* Bi₂TeI in R3̄m, (0001) biaxial strain, ε = -2.4%: r2SCAN+D3(BJ) unit-cell edge length a 4.276 Å, c-axis length 56.92 Å, density ρ 7.433 g cm⁻³, ⟨d_NN⟩ 3.079 Å, d_min(I–first shell) 3.261 Å, maximum distance from I to its first-shell neighbors 3.261 Å [observed: unstrained Bi2TeI (R-3m): a = 4.38 Å (XRD)]
* Cu₆Pd₂Sn₃Sb in Pmm2: PBEsol E_f -0.01 eV/atom